Computed values

With r²SCAN, we obtain for cubic Ga1 Pd1 Sn1 (space group F-43m, no. 216) a theoretical density of 8.186 g/cc, a mean distance to the closest neighbouring atom of 2.688 angstrom, a unit-cell parameter a of 6.208 angstrom and a ⟨d⟩ from the Ga site to its 4 NNs of 2.688 angstrom.
Calculations on cubic Al1 Nb1 O6 Pb1 Sr1 (space group F-43m, no. 216) with LDA yield a mean atomic volume of 11.5 A^3/atom.
With GW (G0W0@r²SCAN), we obtain for tetragonal Si2 Sn1 (space group I-4m2, no. 119) (+2% biaxial strain parallel to (001)) a calculated Eg (direct) of 0.691 eV.
Calculations on monoclinic Ge1 Si7 (space group Cm, no. 8) (fixed SnSi7 cell) with HSE yield a calculated Eg of 1.21 eV.
Calculations on monoclinic La2 Na1 O6 Ru1 (space group C2/m, no. 12) with GGA-PBEsol (remark: not the ground state) yield a calculated Eg of 0.32 eV.
Calculations on CrB-type YSi (uniaxial [010] strain of -4.5%, laterally clamped) with r²SCAN (remark: without LO-TO splitting) yield a highest-frequency Γ mode without LO–TO splitting of 372 cm⁻¹.
Calculations on ScGaN2 (space group R-3m) (+2% uniaxial strain along [0001], other dimensions held) with r²SCAN+rVV10 yield an energy relative to the unstrained structure of 5.731 meV/atom and a uniaxial stress (tension positive) of 8.869 GPa.
Calculations on Al1 As1 (shear strain of +4.5% between the [001] and [110] directions) with PET-MAD-S 1.6 (machine-learned potential) yield an energy relative to the unstrained structure of 7.540 meV/atom and a shear component of the stress tensor of 2.366 GPa.
Calculations on monoclinic Cu3 Ta1 Ti2 (space group P2/m, no. 10) with r²SCAN yield a mean atomic volume of 14.3 A^3/atom.
Calculations on cubic Ba1 Ge2 O6 Pb1 (space group Fm-3m, no. 225) with LDA yield a calculated Eg of 0.00 eV.
In the lab, SiAs (C2/m) at ambient pressure shows a band gap of 1.45 eV (powder, diffuse reflectance). With DD-PBE0, we obtain for monoclinic SiAs (at a pressure of 3 GPa) a calculated Eg of 0.95 eV.
Calculations on orthorhombic Cr1 Mo1 Ti1 (space group Imma, no. 74) with GGA-PBEsol yield a longitudinal wave speed cL in a polycrystal of 6.396 km/s, a polycrystalline transverse sound velocity of 3.071 km/s and a Debye temperature from elastic constants of 419.4 K.
Calculations on Zr2PdAg3In2 (space group P-4m2) with r²SCAN yield a DOS within ~0.2 eV of EF of 0.259 states/eV per atom.
Calculations on trigonal Cd1 Se1 Sn1 (space group P3m1, no. 156) with HSE yield a mean atomic volume of 25.9 A^3/atom.
Calculations on WRu2Ni (space group P4/mmm) (on the lattice of NbRu2Ni) with GGA-PBEsol yield a frequency of the lowest Γ-point optical mode (negative values denote imaginary frequencies) of 99.55 cm⁻¹.
With sX-LDA, we obtain for orthorhombic Cl2 Li1 Tl1 (space group Cmcm, no. 63) (ε_biax = +3% in the (010) plane, all other strains zero) a calculated Eg (direct) of 4.288 eV.
With LDA, we obtain for tetragonal As2 K1 Pt2 (space group I4/mmm, no. 139) (remark: doubtful: it includes the strain energy of another functional's geometry) an E_form of -0.36 eV atom⁻¹.
Calculations on rhombohedral Al5 As1 P2 Sb2 (space group R3m, no. 160) with PET-MAD-S 1.6 (machine-learned potential) yield a C44 of 32.93 GPa, a Poisson's ratio νH in the Hill approximation of 0.266, a Vickers hardness HV from an empirical formula of 5.357 GPa, a longitudinal wave speed cL in a polycrystal of 5.632 km/s, a polycrystalline transverse sound velocity of 3.181 km/s and a Debye temperature from elastic constants of 363.2 K.
With r²SCAN+D3(BJ), we obtain for rhombohedral Ge1 Sb1 Se3 (space group R-3, no. 148) a C13 of 12.43 GPa, a C33 of 29.51 GPa, a C44 of 10.09 GPa and a Poisson's ratio νH in the Hill approximation of 0.271.
Calculations on tetragonal Au1 Pd2 V1 (space group P4/mmm, no. 123) with TM yield a DOS within ~0.2 eV of EF of 0.863 states/eV per atom and an average Fermi velocity of 4.158 10⁵ m/s.
Calculations on trigonal N6 Ta2 Ti1 V3 (space group P3m1, no. 156) with r²SCAN yield a mean atomic volume of 9.5 A^3/atom.
With GGA-PBEsol, we obtain for hexagonal Ge1 Ni6 Si2 (space group P-62m, no. 189) a frequency of the lowest Γ-point optical mode (negative values denote imaginary frequencies) of 143.9 cm⁻¹, a phonon-induced electrical resistivity parallel to the basal plane at room temperature of 15.99 μΩ-cm, a ρph(300 K) along c of 10.64 μΩ-cm, an EPC constant λ of 0.206 and an average distance an electron travels between collisions at room temperature of 11.95 nm.
Calculations on K2NaCuF6 elpasolite with GGA-PBEsol yield an E_form of -2.31 eV atom⁻¹.
With r²SCAN, we obtain for monoclinic Al4 Ga1 In1 N3 P3 (space group Cm, no. 8) (-3% axial strain in the [100] direction) an energy relative to the unstrained structure of 7.690 meV/atom and a uniaxial stress (tension positive) of -5.131 GPa.
Calculations on rhombohedral Al4 As3 Bi2 Ga1 (space group R3m, no. 160) with GGA-PBEsol yield a B0 of 56 GPa.
With r²SCAN+SOC, we obtain for tetragonal Pd2 Sn2 Sr1 (space group I4/mmm, no. 139) a DOS within ~0.2 eV of EF of 0.514 states/eV per atom.
With HSE06+D3, we obtain for BBr3 (space group P63/m) (at 2 GPa) a calculated Eg (direct) of 5.028 eV.
Calculations on monoclinic Al1 In2 N4 Sc1 (space group P2/m, no. 10) with GGA-PBEsol yield a mean atomic volume of 11.2 A^3/atom.
Calculations on Ba3CuN2O (space group P4/mmm) with LDA yield a frequency of the lowest Γ-point optical mode (negative values denote imaginary frequencies) of 62.60 cm⁻¹.
With LDA, we obtain for PdGeS4 (space group P2/m) a mean atomic volume of 18.6 A^3/atom.
With GGA-PBEsol, we obtain for monoclinic Br4 O1 Rb1 V1 (space group C2, no. 5) (remark: doubtful) an electron effective mass of 2.51 m0.
With HISS+SOC, we obtain for Cu3Ni3Sn2 (space group Fmmm) (-1.5% biaxial strain in the (100) plane) a DOS within ~0.2 eV of EF of 0.326 states/eV per atom, an energy relative to the unstrained structure of 1.311 meV/atom and an average in-plane normal stress (+ tensile, − compressive) of -0.989 GPa.